DFT results

With r²SCAN, we obtain for rhombohedral ZrHfO4 (R-3m, #166) a formation energy per atom of -3.8 eV atom⁻¹.

Calculations on černýite (SnCdCu2S4) (-2.4% equibiaxial strain in (001)) with PBEsol yield an atomic volume of 20 Å3/atom.

Calculations on Li2ClBr (R-3m) with PBEsol yield a VRH shear modulus G of 22.67 GPa, an E_VRH of 54.78 GPa, a C11 of 61.20 GPa, a C12 of 16.53 GPa and a C13 of 16.92 GPa.

With PET-OMat-S (machine-learned potential), we obtain for YSc2N3 (Cmcm) (-0.75% uniaxial strain along [010]) a wavenumber of the lowest-lying optical phonon at the Brillouin zone centre (negative if imaginary) of 127.5 cm^-1.

Calculations on orthorhombic Ag2Cs2Br3Cl3 (Fmm2, #42) with PET-OMAD-S (machine-learned potential) yield a bulk modulus B of 19 GPa.

Calculations on NiRu3Si8 (Pm-3m) with PBEsol yield an electronic density of states near the Fermi level (within about 0.4 eV) of 0.471 states/eV per atom.

Calculations on orthorhombic Ti2WHfO8 (Pmmm, #47) with MACE-MPA-0 (machine-learned potential) yield an atomic volume of 12 Å3/atom.

When MgO (Fm-3m) is measured, the bulk modulus is 162 GPa (300 K). With PBEsol, we obtain for cubic MgO (Fm-3m, #225) a bulk modulus B of 159 GPa.

With PW91, we obtain for trigonal VNbTaN3 (P3m1, #156) (remark: doubtful: it includes the strain energy of another functional's geometry) a formation energy per atom of -1.3 eV atom⁻¹.

Calculations on trigonal CoMnTl2Br6 (P-3m1, #164) (+0.75% equibiaxial strain in (0001)) with PBE yield an atomic volume of 31 Å3/atom.

Calculations on rhombohedral Mn2IrBa3O9 (R3m, #160) (-4.5% (0001) biaxial strain, out-of-plane dimension fixed) with RPBE yield a highest spin moment of any atom of 2.438 μB.

Calculations on monoclinic Sn4Ag3Au (P2/m, #10) with PBEsol yield an atomic volume of 22 Å3/atom.

With HSE06@PBE, we obtain for a sheet of In8Te2Se5S a conduction band minimum below the vacuum level of 3.9 eV.

Calculations on CuAu-ordered InGaSb2 (P-4m2) with PBE yield an atomic volume of 33 Å3/atom.

In the lab, unstrained Bi2Te3 (R-3m) shows a volume of 33.95 Å³/atom (diffraction). With GFN1-xTB (tight binding), we obtain for Bi2Te3 (R-3m) (-0.8% biaxial strain in the (0001) plane) an atomic volume of 30 Å3/atom.

Calculations on monoclinic CrHf3N4 (C2/m, #12) (in the unit cell of Ti3CrN4) with optB86b-vdW yield an electronic density of states near the Fermi level (within about 0.2 eV) of 0.245 states/eV per atom, a spin polarisation of the electronic states near the Fermi level of -49.73 % and a highest spin moment of any atom of 0.901 μB.